Simulation summary

formula & space group & case & theory & result & lab value \\
\hline
SiS2 & P42/nmc & - & PBE+D3(BJ) & cell volume per atom 20.5 Å³ per atom & SiS2 (I-42d): volume = 21.34 Å³/atom (diffraction) \\
SnTiS$_4$ & Imma, no. 74 & -1% uniaxial strain along [001] & GGA-PBE & cell volume per atom 22.4 Å³ per atom & - \\
NbTa$_2$Hf$_2$C$_5$ & R$\bar{3}$m, no. 166 & - & optB88-vdW & near-Fermi-level density of states (DOS, window half-width ≈ 0.2 eV) 0.266 states/eV per atom & - \\
Cs2CdSeSO6 & R-3m & R-3m chemical order, 0% hetero-pairs & MACE-MPA-0+D3(BJ) (machine-learned potential) & cell volume per atom 18.6 Å³ per atom & - \\
AlIn$_2$As$_3$ & P3m1, no. 156 & - & GGA-PBEsol & volumetric mass density 5.056 g/cc; average nearest-neighbor distance 2.541 Å; cell length a 4.210 Å; lattice constant c 10.30 Å; average of the 4 shortest interatomic distances from the As site 2.578 Å & - \\
Mo2S2SeTe & P3m1 & -1% biaxial strain in the (0001) plane & GW (G₀W₀@PBE) & calculated lowest direct band-gap energy E$_{dir}$ 1.624 eV & - \\
ordered Ta$_{0.5}$Nb$_{0.5}$P & Imm2, no. 44 & +1% biaxial strain in the (100) plane & GGA-PBEsol & calculated band gap E$_g$ 0.00 eV & - \\
rutile TiO2 & P42/mnm & - & r2SCAN meta-GGA & calculated band gap E$_g$ 2.17 eV & band gap = 3.03 eV (rutile) \\
α-Ga$_2$O$_3$ & - & - & r2SCAN meta-GGA & direction-averaged hole mass m$_h$ (harmonic mean) 1.368 m₀ & - \\
Cs$_2$Ge$_2$Cl$_3$Br$_3$ & Cm, no. 8 & at 0.5 GPa & PET-OMat-S (machine-learned potential) & cell volume per atom 34.8 Å³ per atom & - \\
Fe4Pt & I4/mmm & - & GGA-PBE & near-Fermi-level density of states (DOS, window half-width ≈ 0.2 eV) 0.939 states/eV per atom; spin polarisation of the electronic states near the Fermi level -64.24 %; maximum spin magnetic moment on a single atom 2.818 Bohr magnetons & - \\
Ga$_4$ZnCdO$_8$ & F$\bar{4}$3m, no. 216 & -2.4% biaxial strain in the (110) plane & GGA-PBEsol & cell volume per atom 10.7 Å³ per atom & - \\
h-BN-type MgO & - & started as wurtzite & SevenNet-l3i5 (machine-learned potential) & E − E(P63/mmc) 0.00 meV per atom & - \\
PbBeSSe & P3m1, no. 156 & - & rev-vdW-DF2 & cell length a 3.784 Å; lattice constant c 7.827 Å; volumetric mass density 5.599 g/cc; average nearest-neighbor distance 2.338 Å & - \\
SnHf$_3$S$_8$ & I$\bar{4}$2m, no. 121 & - & PET-OMAD-S (machine-learned potential) & minimum optical phonon frequency ω$_{min}$ at the Γ point (imaginary modes negative) 58.69 1/cm & - \\
AgMo & Cmmm, no. 65 & -2% uniaxial strain along [001] & GGA-PBE & near-Fermi-level density of states (DOS, window half-width ≈ 0.2 eV) 0.726 states/eV per atom; average band velocity magnitude at E$_F$ 5.641 10⁵ m/s & - \\